formula  space group  system  expt.  method  result
Ti4W3IrSi8  Pm  +2% uniaxial strain along [010]  -  DFT (PBEsol)  volume 14 Å³/atom
tetragonal Al2 Bi1 La1 O6  I-42m, no. 121  under 1.5 GPa pressure  -  SevenNet-l3i5+D3(BJ) (machine-learned potential)  volume 11 Å³/atom
tetragonal La1 Pt2 Zn1  P4/mmm, no. 123  -  -  DFT (PBE)  elastic constant C13 97.92 GPa; elastic constant C33 203.9 GPa; elastic constant C44 22.70 GPa; Poisson's ratio (Hill average) 0.392; longitudinal speed of sound in a polycrystal 3.322 km/s; transverse speed of sound in a polycrystal 1.399 km/s
cubic LaTiO3  Pm-3m  at 3 GPa  LaTiO3 (phase not stated) at ambient pressure: band gap 0.2 eV (antiferromagnetic insulating state, below 125 K)  rSCAN  calculated band gap 0.0 eV
YSi2TaO8  I-4m2  -  -  LAK  hole mass (harmonic mean over directions) 2.487 m_e
monoclinic Ga1 In2 N4 Sc1  Cm, no. 8  -  -  DFT-LDA  mean electron mass 0.15 m_e
orthorhombic Li1 Ni1 O4 V1  Cmcm, no. 63  shear strain of +5.4% between the [010] and [100] directions  -  AM05  net moment 0.3 μB/atom
tetragonal Ag4 Cl3 F1  P4/mmm, no. 123  biaxially strained by +1% in the (110) plane  -  SevenNet-0 (machine-learned potential)  energy relative to the unstrained cell 0.203 meV/atom; mean in-plane stress, positive in tension 0.147 GPa
hieratite (K<sub>2</sub>SiF<sub>6</sub>)  -  biaxially strained by +3% in the (001) plane, cell otherwise fixed  unstrained K2SiF6 (Fm-3m): optical gap 9.6 eV (powder, 7.3 K, exciton peak in synchrotron VUV luminescence excitation spectrum)  DFT (PBE)  calculated smallest direct gap 6.889 eV
tetragonal O7 Pb3 Zr2  I4/mmm, no. 139  under 6 GPa pressure  -  r2SCAN meta-GGA  mean electron mass 0.42 m_e
cubic In3 N4 Sc1  Pm-3m, no. 221  -  -  DFT (PBE)  shear modulus (Hill average) 99.17 GPa; Young's modulus (Hill average) 248.4 GPa; elastic constant C11 263.8 GPa; elastic constant C12 119.0 GPa; elastic constant C44 122.5 GPa; Poisson's ratio (Hill average) 0.253
Cl2 Zn1  -  nanosheet, biaxially strained in plane by -2%  -  PBE+D3(BJ)  electron affinity 3.0 eV
GaAlAsSb  R3m  +1% uniaxial strain along [0001]  -  DFT (PBEsol)  energy relative to the unstrained cell 0.829 meV/atom; uniaxial stress, positive in tension 1.077 GPa
vacancy-ordered double perovskite Cs<sub>2</sub>TeCl<sub>6</sub>  -  biaxially strained by +1% in the (001) plane  unstrained Cs2TeCl6 (Fm-3m): optical gap 3.15 eV (powder, 300 K, UV-vis absorption)  DFT (PBEsol)  calculated band gap 2.6 eV
triclinic Ag6 F18 Mn1 V2  P-1, no. 2  -  -  PBE+U  volume 16 Å³/atom
orthorhombic InS  -  -  volume 23.29 Å³/atom (diffraction)  DFT (PBEsol)  volume 23 Å³/atom